First-principles data

r²SCAN gives the (010) surface of SrLaNiRuO6 in Cm an ionization potential of 5.2 eV.

G₀W₀@r²SCAN gives SrTe3O8 in P42/m a calculated direct–fundamental quasiparticle gap difference (G₀W₀, electron–hole interaction neglected) of 0.05 eV.

HSE06 predicts that Hg4SeS3 in C2 has a calculated smallest direct band-gap energy E_g,dir of 2.34 eV and a calculated E_g^SOC of 2.31 eV.

r²SCAN+rVV10 predicts that In2MgGeN4 in Pmn21 has a formation enthalpy of -0.5 eV atom⁻¹.

r²SCAN predicts that YAu3Zn2 in P63/mmc has a formation enthalpy of -0.6 eV atom⁻¹.

r²SCAN gives Ca8C in Fm-3m a ρ_calc of 1.66 g/cm3, an atomization energy per atom of 2.66 eV atom⁻¹ and an electronic DOS g(E_F) of 0.914 per eV per atom.

r²SCAN gives the (010) surface of Ga27As25N2 in P1 a γ_surf of 0.9 J/m².

r²SCAN predicts that ZnBeSi2As4 in I-4 has a ρ_calc of 4.42 g/cm3, a decomposition energy (negative if stable) of 9 meV per atom and an atomization energy per atom of 3.53 eV atom⁻¹.

r²SCAN+rVV10 predicts that Ti5N2 in C2/c has a volume of 13 Å³ per atom.

r²SCAN, harmonic predicts that Li2GeN2 in P21/c has a lowest zone-center optical phonon frequency from r2SCAN (imaginary modes shown as negative) of 84 1/cm, a highest zone-centre mode frequency from r²SCAN, neglecting LO–TO splitting of 779 1/cm, a lowest wavenumber of the cell-doubling phonons calculated with r2SCAN (negative if imaginary) of -84 1/cm, a most negative vibrational frequency with the r2SCAN meta-GGA (0 if all frequencies are real) of -84 1/cm and a maximum phonon frequency (r2SCAN) of 835 1/cm.

r²SCAN+rVV10 gives a K3Cs(21-31) slab in P63/mmc a γ_surf of 0.1 J/m².

r²SCAN predicts that Zn2CdS3 in Cmc21 has a r2SCAN electronic dielectric constant of 5.42.

r²SCAN+D4 gives HfTeSe4 in P2/m a formation enthalpy of -0.8 eV atom⁻¹.

DD-RSH-CAM with spin-orbit coupling gives Cd4HgS5 in R3m a calculated bandgap energy of 2.0 eV.

r²SCAN+rVV10 predicts that AlGaAg2Se4 in I-4 has a ρ_calc of 5.35 g/cm3, a decomposition energy (negative if stable) of 1 meV per atom and an atomization energy per atom of 3.60 eV atom⁻¹.

r²SCAN predicts that an Ir4CrV3(110) slab in Cmmm has a γ_surf of 2.8 J/m².

In the lab, KCuO (I4/mmm) shows a volume of 19.82 Å³/atom (diffraction). r²SCAN+rVV10 predicts that KCuO in I4/mmm has a volume of 19 Å³ per atom.

HSE06+TS gives 1T-titanium ditelluride in P-3m1 (scheme: MBD-FI, parts: layers) an interlayer binding energy at the HSE06+TS level of 31.0 meV/Å².

r²SCAN gives FeScSi in Pnma a volume of 15 Å³ per atom.

r²SCAN+U+rVV10 predicts that orthorhombic chromium orthovanadate in Cmcm has a formation enthalpy of -2.4 eV atom⁻¹.

PBEsol gives the (21-30) surface of Ti3Se4 in P63/m a γ_surf of 0.9 J/m².

DD-RSH-CAM with spin-orbit coupling gives Cu2MgSnSe4 in I-4 a calculated DD-RSH-CAM direct–fundamental gap difference E_g,dir − E_g of 0.00 eV.

r²SCAN+rVV10 gives ZrIn17Se27 in P1 a magnetization M of 0.0 μB/atom.

r²SCAN gives InCd2AgS4 in Pmn21 a ρ_calc of 4.77 g/cm3, a decomposition energy (negative if stable) of 1 meV per atom and an atomization energy per atom of 3.10 eV atom⁻¹.

r²SCAN predicts that Ir3Te8 in R-3 has a shear modulus G of 55 GPa and a modulus of elasticity of 133 GPa.

r²SCAN predicts that MgLu2Te4 in Fd-3m has a magnetization M of 0.0 μB/atom.

r²SCAN predicts that NbHf5C5 in C2/m has a volume of 13 Å³ per atom.

r²SCAN gives TiWB in Cmcm a Wulff shape elongation of 1.04, an ECS flatness of 1.02, a surface area fraction of the dominant form on the equilibrium crystal shape of 33 %, a surface energy weighted by Wulff facet area fractions of 3.282 J/m², a ΔE_f (5 nm particle) of -0.293 eV atom⁻¹ and a sphericity of the equilibrium crystal shape of 0.96.

r²SCAN+rVV10 predicts that LaCrOS2 in Pnma has a largest atomic magnetic moment of 2.41 μB, a volume magnetization μ_0M of 0.40 T and an energy of the lowest non-ferromagnetic order relative to the ferromagnetic state of 1 meV per magnetic atom.

HSE06 predicts that Zr2Sr3O7 in Ccce has a smallest vertical energy difference, up to 5 eV, between the electron band and the next band near the conduction band edge in HSE06 of 0.03 eV.

r²SCAN predicts that In2Zn2O5 in R3m has a magnetization M of 0.0 μB/atom.

r²SCAN+rVV10 gives Al2GaPr2Ge in Pmm2 a volume of 23 Å³ per atom.